First-principles data

Task: estimate the DFT-PBE result for zinc-blende AlAs (F-43m).
Answer: theoretical smallest direct gap 1.754 eV
Measurements on it find a smallest direct gap of 2.9 eV (zinc blende, photoresponse of surface barrier contact).

Task: estimate the DFT (LDA) result for GeSiN2O (P21, monoclinic) (-0.75% biaxial strain in the (010) plane).
Answer: theoretical smallest direct gap 3.906 eV